## monoclinic CrIrNi (P21/m)
MACE-MPA-0 (machine-learned potential) results
V/N: 12.3 Å³/atom

## Ga3P2As (I-4m2)
MACE-MPA-0 (machine-learned potential) results
V/N: 21.8 Å³/atom

## HfMn2Co2Zn (P-4m2), 2 + 2 superlattice
SevenNet-l3i5 (machine-learned potential) results
V/N: 12.9 Å³/atom

## tetragonal Mo2RhCo (I4/mmm)
r²SCAN+rVV10 results
density of states N(E) averaged over approximately EF ± 0.4 eV: 0.625 states/eV per atom

## tetragonal Li2Cd2Ag (P4/n), superlattice with 2/2 periodicity
PET-MAD-S 1.6 (machine-learned potential) results
bulk elastic modulus: 42 GPa

## 2H-zinc sulfide
r²SCAN+rVV10 results
V/N: 19.4 Å³/atom
lab value: volume = 19.81 Å³/atom (diffraction)

## tetragonal CaAg2Ge2 (I4/mmm)
r2SCAN results
density of states N(E) averaged over approximately EF ± 0.4 eV: 0.294 states/eV per atom

## cubic KFeO3 (Pm-3m)
vdW-DF-C09 results
remark: doubtful: it includes the strain energy of another functional's geometry
ΔHf: -1.43 eV atom⁻¹

## tetragonal MnPtNi6 (P4/mmm), superlattice with 1/1 periodicity
HSE06 results
density of states N(E) averaged over approximately EF ± 0.4 eV: 0.445 states/eV per atom
degree of spin polarisation around EF: -56.60 %
maximum local spin moment: 3.914 μB

## CaMgSbI, sheet
LDA results
remark: doubtful: it includes the strain energy of another functional's geometry
ΔHf: -1.20 eV atom⁻¹

## orthorhombic RuRhCo (Pmm2)
TM results
density of states N(E) averaged over approximately EF ± 0.4 eV: 1.275 states/eV per atom
degree of spin polarisation around EF: -16.08 %
maximum local spin moment: 1.706 μB

## Ti3Nb (Pmmn)
r2SCAN results
ΔHf: 0.06 eV atom⁻¹

## Co2Cu3Pd3 (Pmmm), 1 + 1 superlattice
MACE-MPA-0 (machine-learned potential) results
ΔHf: 0.05 eV atom⁻¹

## tetragonal AgAu2InBi2 (P-4m2)
PBEsol results
remark: doubtful: two programs disagree under PBEsol
refractive index at 193 nm: 0.955

## PtSn4-type IrSn4
r2SCAN results
density of states N(E) averaged over approximately EF ± 0.4 eV: 0.342 states/eV per atom

## monoclinic HfTaTe2Se2 (Cm)
rVV10 results
ΔHf: -0.72 eV atom⁻¹

## HfTiCl6 (P-31m)
rev-vdW-DF2 results
ΔHf: -1.87 eV atom⁻¹

## tetragonal Ba2SnPbO6 (P4/mmm), superlattice with 1/1 periodicity
r²SCAN+rVV10 results
density of states N(E) averaged over approximately EF ± 0.4 eV: 0.176 states/eV per atom

## ScGaInAlN4 (Pm), 1 + 1 superlattice
LDA results
remark: doubtful: it includes the strain energy of another functional's geometry
ΔHf: -1.30 eV atom⁻¹

## tetragonal CuScS2 (I-42d)
HSE12s results
calculated band-gap energy: 2.43 eV
lab value: CuScS2 (P3m1): band gap = 2.05 eV (powder, diffuse reflection spectroscopy)

## orthorhombic BeCu2SiSe2S2 (Amm2), superlattice with 3/3 periodicity
PBEsol results
ΔHf: -0.46 eV atom⁻¹

## MgSiSb2 (I-42d)
r2SCAN results
electron effective mass: 0.40 m_0

## orthorhombic W2Co5Ir5 (Pmmm), superlattice with 1/1 periodicity
PBEsol results
V/N: 12.7 Å³/atom

## orthorhombic LaAuCuGaSn (Pma2), superlattice with 2/2 periodicity
r2SCAN results
remark: doubtful: it includes the strain energy of another functional's geometry
ΔHf: -0.61 eV atom⁻¹